Simulation summary

compound & symmetry & system & functional & remark & result & measured \\
\hline
monoclinic silver sulfite (Ag$_2$SO$_3$) & P2$_1$/c & (001)-oriented surface, 4.7 Å thick film & DFT-HSE06 & - & surface energy 0.21 J/m² & - \\
monoclinic Ir$_2$Ca$_3$Ge$_4$ & C2/m & - & DFT-PBEsol & - & density of states within about 0.4 eV of the Fermi level 0.417 states/eV per atom & - \\
CaMg5As4 & P-3m1 & (11-20) surface, 4.3 Å film & PBEsol+D3(BJ) & - & ionization potential 4.65 eV & - \\
RhPtSi & F-43m & Ir substituting for Pt, 1 in 8 & r2SCAN+rVV10 & - & density of states within about 0.4 eV of the Fermi level 0.346 states/eV per atom & - \\
triclinic Ge$_5$SeS$_5$ & P1 & - & DFT-r2SCAN & doubtful: it includes the strain energy of another functional's geometry & energy of formation -0.16 eV per atom & - \\
ZnTaNbN4 & Imma & - & DFT-PBEsol & - & elastic Debye temperature 557.5 K & - \\
Ta2VIr3Rh3Co3 & P-1 & - & DFT-PBEsol & - & calculated band gap 0.00 eV & - \\
tetragonal diiron boride (Fe$_2$B) & I4/mcm & (100)-oriented surface, 5.0 Å thick film & DFT-PBEsol & - & net moment 1.31 μB per atom & - \\
cubic Ni$_6$Pd$_2$N & Fm$\bar{3}$m & - & BLYP & doubtful: it includes the strain energy of another functional's geometry & energy of formation 0.08 eV per atom & - \\
orthorhombic AgKRbP & Amm2 & - & DFT-r2SCAN & - & calculated widest gap near the Fermi level 1.421 eV; calculated gap between filled and empty levels 1.421 eV & - \\
orthorhombic barium uranate (BaUO$_4$) & Pbcm & - & SCAN+rVV10 & - & energy of formation -3.51 eV per atom & formation enthalpy -1994 kJ/mol (compiled experimental value) \\
MgTi5Ni6 & C2/m & Ag substituting for Ti (site 2 of 3), 1 in 10 & r2SCAN+rVV10 & - & substitution energy 0.44 eV & - \\
(110)-oriented orthorhombic ZrHf$_2$N surface & Pnna & 9.4 Å thick film & r2SCAN+SOC & - & density of states within about 0.2 eV of the Fermi level 0.763 states/eV per atom & - \\
(110)-oriented orthorhombic Al$_4$PtCa surface & Cmcm & 4.0 Å thick film & MS0 & - & work function 3.75 eV & - \\
triclinic IrRu$_5$Nb$_4$ & P$\bar{1}$ & - & DFT-r2SCAN & - & energy of formation -0.30 eV per atom & - \\
hexagonal MoW$_3$C$_4$ & P$\bar{6}$m2 & - & DFT-r2SCAN & - & density of states within about 0.2 eV of the Fermi level 0.152 states/eV per atom & - \\
K2IrO4 & C2/m & (001) surface, 17.4 Å film & DFT-PBEsol & - & density of states within about 0.2 eV of the Fermi level 0.579 states/eV per atom; spin polarisation near the Fermi level 93.31 %; largest spin moment on one atom 0.373 μB & - \\
(001)-oriented monoclinic Ni$_3$Ru$_4$ surface & C2/m & 15.2 Å thick film & DFT (LDA) & doubtful: it includes the strain energy of another functional's geometry & surface energy 3.26 J/m² & - \\
(001)-oriented monoclinic HgCsBrI$_2$ surface & P2$_1$/m & 8.2 Å thick film & DFT-r2SCAN & - & ionization potential 6.10 eV & - \\
YAgS2 & P-421m & (001) surface, 8.2 Å film & r2SCAN+SOC & - & calculated band gap 2.41 eV & - \\
tetragonal CdBa$_2$Se$_2$F$_2$ & P$\bar{4}$m2 & neutral Ba-site vacancy (V$_\text{Ba}$), relative to the pure elements, supercell of 28 atoms & vdW-DF & doubtful: it includes the strain energy of another functional's geometry & defect formation energy 7.61 eV & - \\
(010)-oriented monoclinic InAg$_2$Sr$_2$ surface & C2/c & 9.1 Å thick film & HSE12s & - & work function 2.94 eV & - \\
Cr2GaSe4 & Fd-3m & neutral Se-on-Ga antisite, 28-atom cell & DFT-PBEsol & - & mean outward shift of the defect site's first shell of neighbours 0.139 Å; largest shift of a host atom 0.184 Å & - \\
La2PdNiSb2 & P-6m2 & (11-20) surface, 4.5 Å film & DFT-PBEsol & - & electron affinity 3.69 eV & - \\
rhombohedral perovskite lanthanum aluminate & - & Rh-for-Al substitution (Rh$_\text{Al}$), 1 of 8 replaced & DFT-HSE06 & - & calculated widest gap near the Fermi level 4.699 eV; calculated gap between filled and empty levels 4.699 eV & undoped LaAlO3 (R-3c): band gap 5.6 eV (single crystal, optical measurement) \\
tetragonal gadolinium fluorosulfide (GdSF) & P4/nmm & Bi-for-S substitution (Bi$_\text{S}$), 1 of 8 replaced & DFT-PBEsol & - & lattice constant a 3.832 Å; lattice constant c 6.947 Å; mean distance from the doped site to its 13 nearest neighbours 3.167 Å; change in volume per atom 4.270 % & - \\
TaMo8 & I4/mmm & (110) surface, 13.3 Å film & r2SCAN+SOC & - & density of states within about 0.2 eV of the Fermi level 0.707 states/eV per atom & - \\
(010)-oriented triclinic Co$_4$Ir$_3$ surface & P$\bar{1}$ & 10.4 Å thick film & DFT-r2SCAN & - & net moment 1.39 μB per atom & - \\
orthorhombic Au$_2$Nb & Cmmm & - & HSE12s & - & calculated band gap 0.00 eV & - \\
rhombohedral Mo$_3$V$_3$Sb$_2$ & R32 & - & DFT-r2SCAN & - & density of states within about 0.4 eV of the Fermi level 0.610 states/eV per atom & - \\
trigonal In$_2$Ti$_6$N & P$\bar{3}$m1 & neutral In-site vacancy (V$_\text{In}$), 27-atom supercell & r2SCAN+D3(BJ)-ATM & - & density of states within about 0.4 eV of the Fermi level 1.139 states/eV per atom & - \\
rhombohedral VSc$_3$O$_6$ & R$\bar{3}$ & - & DFT-PBEsol & - & density of states within about 0.4 eV of the Fermi level 0.380 states/eV per atom; spin polarisation near the Fermi level 99.98 %; shear modulus (Hill average) 72.86 GPa; Young's modulus (Hill average) 193.6 GPa; elastic constant C11 303.2 GPa; elastic constant C12 129.4 GPa & - \\